[PBEsol+DMFT] TaWV2S8 [Pmm2], (010)-plane biaxial strain: +1.6%: largest persistent d-electron local moment in the paramagnet = 0.868 μB, max. instantaneous d moment = 1.940 μB, effective mass enhancement = 1.591
[HSE06] LuScNb2O8 [Cm]: formation energy from the elements = -3.21 eV atom⁻¹
[GFN1-xTB (tight binding)] Nb2S [P4/nmm], +3% strain along the [110] axis, no transverse cell relaxation (remark: doubtful: it relaxed to a cell whose proportions differ from the given one's by over 8%): DOS near EF (about ±0.2 eV) = 1.475 states/eV per atom, strain energy = 8.234 meV atom⁻¹, σ (uniaxial, tension positive) = 4.268 GPa
[GGA-PBEsol] KMnTe2 [I-4m2]: a-axis length = 4.302 angstrom, unit-cell parameter c = 13.53 angstrom, density ρ = 4.633 g/cm³, mean distance to the closest neighbouring atom = 2.844 angstrom
[HSEsol+SOC] HfGaS [P4/nmm]: DOS near EF (about ±0.2 eV) = 0.247 states/eV per atom
[PET-OMAD-S (machine-learned potential)] epsilon1-Cu3Ge [Pmmn], +3% biaxial strain in the (010) plane, other dimensions held (remark: without LO-TO splitting): top zone-centre optical mode = 195 1/cm
[HSE06] Hf2As3S [P4mm]: DOS near EF (about ±0.2 eV) = 0.171 states/eV per atom
[GGA-PBEsol] Mg2HgZn3S6 [P3m1] (remark: doubtful): average electronic part of the relative permittivity = 5.918, orientation-averaged phonon thermal conductivity at 300 K = 3.832 W/m·K, lattice thermal conductivity perpendicular to the c axis at 300 K = 5.288 W/m·K, κL along the c axis at 300 K = 0.920 W/m·K, mean phonon thermal conductivity κph at 300 K, excluding phonon-isotope scattering = 3.978 W/m·K, n_avg (long-wavelength limit, mean over directions) = 2.433
[r²SCAN] Ba2NF [R-3m], under 4 GPa pressure: a-axis length = 3.923 angstrom, unit-cell parameter c = 19.34 angstrom, density ρ = 5.947 g/cm³, mean distance to the closest neighbouring atom = 2.746 angstrom, minimum first-shell distance around F = 2.852 angstrom, longest F bond length in the first coordination shell = 2.852 angstrom
[HSEsol] LaFe2Ge2 [I4/mmm]: average volume per atom = 16.5 Å^3/atom
[vdW-DF3-opt1] PtZn2 [P-3m1] (remark: without LO-TO splitting): top zone-centre optical mode = 207 1/cm
[LDA] Al2NP [Pmc2_1] (remark: doubtful: it includes the strain energy of another functional's geometry): formation energy from the elements = -0.96 eV atom⁻¹
[LDA+U] MgCd2SnO4 [R3m]: DOS near EF (about ±0.2 eV) = 0.103 states/eV per atom
[PET-MAD-S 1.6 (machine-learned potential)] Rh2CuAl4 [P4/mmm]: isotropic shear modulus μ (Hill approximation) = 50.33 GPa, polycrystalline Young's modulus (Hill) = 134.7 GPa, elastic modulus C11 = 224.8 GPa, elastic modulus C12 = 69.44 GPa, elastic modulus C13 = 118.8 GPa, elastic modulus C33 = 183.6 GPa
[r²SCAN+rVV10] Mg2Si [Fm-3m], +2.4% uniaxial strain along [001]: strain energy = 4.499 meV atom⁻¹, σ (uniaxial, tension positive) = 2.846 GPa
[r²SCAN] Mg2AgInSe4 [I-42m], at 2 GPa (remark: without LO-TO splitting): top zone-centre optical mode = 297 1/cm
[GGA-PBEsol] YScIn2N4 [I-4m2], (001)-plane biaxial strain: +1.5%: average volume per atom = 13.0 Å^3/atom
[r²SCAN] IrRh2Ga3 [P4/mmm]: average volume per atom = 13.6 Å^3/atom
[r²SCAN] Nb2Co [I4/mmm]: minimum optical phonon frequency ω_min at the Γ point (imaginary modes negative) = 139.4 1/cm
[HSE06] ScCo3Al2 [P4/mmm] (remark: without LO-TO splitting): top zone-centre optical mode = 421 1/cm
[r²SCAN] Fe5Ni [P4/mmm], under uniaxial strain of -1.5% in the [001] direction (remark: not the ground state): magnetic moment per atom = 2.42 μB/atom
[HSE06] YNi4Ga [Cmmm]: average volume per atom = 13.9 Å^3/atom
[GGA-PBEsol] pyrite-type SnO2 [Pa-3], +1% uniaxial strain along [111], other dimensions held: calculated E_gap = 0.73 eV [lab value: unstrained SnO2 (P42/mnm): band gap = 3.6 eV (300 K, optical)]
[MACE-MPA-0 (machine-learned potential)] PbCu2O2 [I4_1/amd]: average volume per atom = 15.4 Å^3/atom [lab value: PbCu2O2 (C2/c): volume = 15.08 Å³/atom (diffraction)]